DFT results

Br5In3Na2 (C2/m) / MACE-MPA-0 (machine-learned potential) / lowest q = 0 optical phonon frequency ν_opt (minus sign if imaginary) 31.33 1/cm
RuTeTi (F-43m), on the lattice of TiFeTe / r²SCAN / lowest q = 0 optical phonon frequency ν_opt (minus sign if imaginary) 259.0 1/cm / direction-averaged optical dielectric constant 16.27 / directionally averaged long-wavelength refractive index 4.034 / birefringence Δn (n_e − n_o) 0.000
KNb2O6Rb (R3m) / r2SCAN+D3(BJ)-ATM / lowest q = 0 optical phonon frequency ν_opt (minus sign if imaginary) 156.4 1/cm / direction-averaged optical dielectric constant 4.846 / directionally averaged long-wavelength refractive index 2.201 / birefringence Δn (n_e − n_o) -0.111
NiV (P2_1/m) / SevenNet-l3i5 (machine-learned potential) / lowest q = 0 optical phonon frequency ν_opt (minus sign if imaginary) 102.3 1/cm
wurtzite aluminium nitride (P6_3mc), -1% uniaxial strain along [0001] / PET-OMat-S (machine-learned potential) / lowest q = 0 optical phonon frequency ν_opt (minus sign if imaginary) 234.1 1/cm / lattice thermal conductivity at 300 K, averaged over x, y and z 285.6 W/m·K / κ_L perpendicular to c at 300 K 292.1 W/m·K / κ_L,c(300 K) 272.5 W/m·K / average κ_L at 300 K (isotopically pure) 285.9 W/m·K; vs expt.: unstrained AlN (2H, P63mc): thermal conductivity = 2.85 W/(cm K); unstrained AlN (P63mc): thermal conductivity = 285 W/(m K) (295 K)
zinc blende ZnS (F-43m), -0.8% biaxial strain in the (110) plane / PET-MAD-S 1.6 (machine-learned potential) / lowest q = 0 optical phonon frequency ν_opt (minus sign if imaginary) 280.0 1/cm / lattice thermal conductivity at 300 K, averaged over x, y and z 45.84 W/m·K / average κ_L at 300 K (isotopically pure) 53.39 W/m·K; vs expt.: unstrained ZnS (F-43m): thermal conductivity = 27 W/(m K) (m-ZnS grade)
VSi2 (Fddd) / GGA-PBEsol / lowest q = 0 optical phonon frequency ν_opt (minus sign if imaginary) 201.7 1/cm
ordered CdSe0.2Te0.8 (I-4) / r²SCAN / lowest q = 0 optical phonon frequency ν_opt (minus sign if imaginary) 41.34 1/cm / lattice thermal conductivity at 300 K, averaged over x, y and z 4.921 W/m·K / κ_L perpendicular to c at 300 K 5.021 W/m·K / average κ_L at 300 K (isotopically pure) 4.971 W/m·K
strontium magnesium tetrafluoride (I4_1/a) / GGA-PBEsol / lowest q = 0 optical phonon frequency ν_opt (minus sign if imaginary) 70.34 1/cm / direction-averaged optical dielectric constant 2.164 / directionally averaged long-wavelength refractive index 1.471 / birefringence Δn (n_e − n_o) 0.006
GaN4Sc2Y (R3m), on the lattice of Sc2InGaN4 / r²SCAN / lowest q = 0 optical phonon frequency ν_opt (minus sign if imaginary) 106.4 1/cm / direction-averaged optical dielectric constant 8.871 / directionally averaged long-wavelength refractive index 2.978
ordered Sn0.6Si0.4 (Imm2), +1% uniaxial strain along [010], other dimensions held / GGA-PBEsol / lowest q = 0 optical phonon frequency ν_opt (minus sign if imaginary) 35.74 1/cm
AlCuNi2 (P4/mmm) / LDA / lowest q = 0 optical phonon frequency ν_opt (minus sign if imaginary) 188.9 1/cm
cadmium tin diphosphide chalcopyrite / HISS / lowest q = 0 optical phonon frequency ν_opt (minus sign if imaginary) 67.60 1/cm
Au3In (Pm-3m) / GGA-PBEsol / lowest q = 0 optical phonon frequency ν_opt (minus sign if imaginary) 54.78 1/cm / electron-phonon coupling constant λ 0.606 / electronic mean free path ℓ at 300 K 7.202 nm
S3Se2TeTi3 (R3) / rVV10 / lowest q = 0 optical phonon frequency ν_opt (minus sign if imaginary) 94.33 1/cm
AgAu5Sn2 (I4/mmm) / GGA-PBEsol / lowest q = 0 optical phonon frequency ν_opt (minus sign if imaginary) 34.01 1/cm